First-principles data

MnCuSrSe3 (Cmcm)
functional: HSEsol
largest spin moment on one atom: 4.405 μB

Ni5Pd2Fe (Pbam), neutral Fe on the Ni site (Fe_Ni) (site 3 of 3), 32-atom cell
functional: HISS
largest spin moment on one atom: 3.488 μB

Ga3MnBa (P4/mmm)
functional: r2SCAN+rVV10
largest spin moment on one atom: 2.559 μB

RuLaBa2O6 (P-1)
functional: PBE0
remark: not the ground state
largest spin moment on one atom: 2.199 μB
measured: ordered moment = 1.96 μB (powder, for Ru, neutron diffraction)

(10-10)-oriented SnCoF6 surface (R-3), 6.0 Å film
functional: WC
largest spin moment on one atom: 2.727 μB

(100)-oriented VAgK2Se4 surface (Fddd), 5.9 Å film
functional: HSE06
largest spin moment on one atom: 2.151 μB

AlMnY3S7 (P63)
functional: N12
remark: not the ground state
largest spin moment on one atom: 4.114 μB

S4O15I2 (P1), Se atom occupying an I lattice site (Se_I) (site 1 of 2), 25% Se
functional: LDA
remark: doubtful: differences from other cells or methods may come from unequal k-meshes, smearings or other settings
largest spin moment on one atom: 0.630 μB

CrK2OF5 (Cmcm)
functional: optB86b-vdW+U
largest spin moment on one atom: 1.202 μB

CoCu2GeO5 (C2/m)
functional: r2SCAN
largest spin moment on one atom: 2.693 μB

RuCs4O4 (C2/m)
functional: HISS
largest spin moment on one atom: 1.210 μB

NiCdF4, film, in (010) orientation,, about 10 Å thick ({110} on the underlying tetragonal axes), with Cl for the outermost F
functional: PBEsol
largest spin moment on one atom: 1.672 μB